First-principles data

1. TiSn2S3Se3, sheet: DFT (PBEsol) (remark: doubtful) vacuum work function 5.79 eV
2. Sn4S3Se5 [No. 6], As_S (site 1 of 3), on 1 of 6 sublattice sites: SevenNet-l3i5+D3(BJ) (machine-learned potential) energy of substitution 1.23 eV
3. Te4S5 [No. 1]: DFT (PBEsol) (remark: doubtful) relative permittivity εr (electronic contribution, averaged over directions) 16.27, long-wavelength index of refraction (isotropic average) 4.034
4. Li2AgSb (100) [No. 63], t_film = 8.1 Å: PBE+D3(BJ) ionization potential (IP) 3.39 eV
5. rock-salt TiN, Bi_Ti, on 1 of 16 sublattice sites: TPSS D(E) averaged from about 0.4 eV below to about 0.4 eV above EF 0.374 states/eV per atom
6. AlV2Re [No. 225]: DFT (PBEsol) crystal density 9.623 g/cm3, average nearest-neighbor distance 2.604 Å, lattice parameter a 6.014 Å, mean bond length at the Re site for 8-fold coordination 2.604 Å, mean bond length at the V site for 8-fold coordination 2.604 Å
7. WO3 [Pm-3m], neutral Cu interstitial, 32-atom cell: DFT (PBEsol) (remark: doubtful) total magnetic moment per cell 0.002 μB, max. atomic spin moment ms 0.000 μB
8. Hf2CN [No. 166]: r2SCAN meta-GGA D(E) averaged from about 0.4 eV below to about 0.4 eV above EF 0.208 states/eV per atom
9. NbMo3S3Se5 [No. 6]: PBE+D3(BJ) mean bond length at the Mo site for 6-fold coordination 2.486 Å
10. vacancy-ordered double perovskite Cs2PtCl6: HSEsol calculated energy gap 3.39 eV [experiment: optical gap 2.16 eV (powder)]
11. V2CoNi3Sn2 [No. 224]: AM05 D(E) averaged from about 0.4 eV below to about 0.4 eV above EF 1.335 states/eV per atom, DOS spin polarization near EF 17.05 %, max. atomic spin moment ms 0.558 μB
12. Na2TaNbO6 [No. 146]: DFT (PBE) incompressibility 78 GPa